| Compound | Symmetry | Case | Method | Remark | Result | expt. |
|---|---|---|---|---|---|---|
| RhCo | Pm-3m | - | DFT (LDA) | - | density of states within about 0.2 eV of the Fermi energy 2.065 states/eV per atom; mean carrier speed at the Fermi energy 2.606 10⁵ m/s; near-E_F spin polarization -30.51 %; largest atomic spin magnetic moment 1.623 Bohr magnetons; E − E(CuPt-type) 158.7 meV/atom | - |
| MgCd2ZnS4 | P3m1 | +1.5% biaxial strain in the (0001) plane | PBEsol+D3(BJ) | - | calculated energy band gap 1.5 eV | - |
| Co2Pd3Si10 | I4/mmm | +1.6% biaxial strain in the (001) plane, other dimensions held | vdW-DF | - | density of states within about 0.4 eV of the Fermi energy 0.357 states/eV per atom; elastic strain energy 5.487 meV/atom; direction-averaged in-plane stress σ_ip (positive for tension) 3.302 GPa | - |
| RbNiCl3 | P63/mmc | -1.5% biaxial strain in the (0001) plane | SevenNet-l3i5 (machine-learned potential) | - | min. optical phonon freq. at Γ (imag. as negative) 41.54 cm⁻¹ | - |
| NaH4N3C3O4 | P-1 | -2% uniaxial strain along [001] | PBE+D3(BJ) | - | calculated min. direct gap 4.544 eV | unstrained NaH4N3C3O4 (P-1): optical gap = 5.06 eV (powder, UV/Vis absorption edge) |
| Cd4SeSTe2 | Pm | +1.2% biaxial strain in the (001) plane | DFT-PBEsol | - | elastic strain energy 1.528 meV/atom; direction-averaged in-plane stress σ_ip (positive for tension) 0.750 GPa | - |
| L11 NiCu | R-3m | - | SevenNet-0 (machine-learned potential) | - | volume per atom 11 A^3/atom | - |
| NaMg2BO3F2 | R32 | at 5 GPa | DFT-r2SCAN | - | calculated min. direct gap 5.452 eV | - |
| BiTiO3 | R3m | - | DFT-PBE | doubtful: it includes the strain energy of another functional's geometry | ΔE_f -2.0 eV per atom | - |
| GaAl3N4 | Pm | - | DFT-PBEsol | - | ε_s 9 | - |
| GaPbO2 | P63/mmc | - | DFT-PBE | - | theoretical density 6.318 g/cc; mean NN distance 1.999 Å; unit-cell edge length a 3.869 Å; unit-cell parameter c 12.53 Å; mean distance between the gallium site and the 2 closest atoms 1.798 Å | - |
| YTaBr7F | P1 | - | optB88-vdW | - | volume per atom 31 A^3/atom | - |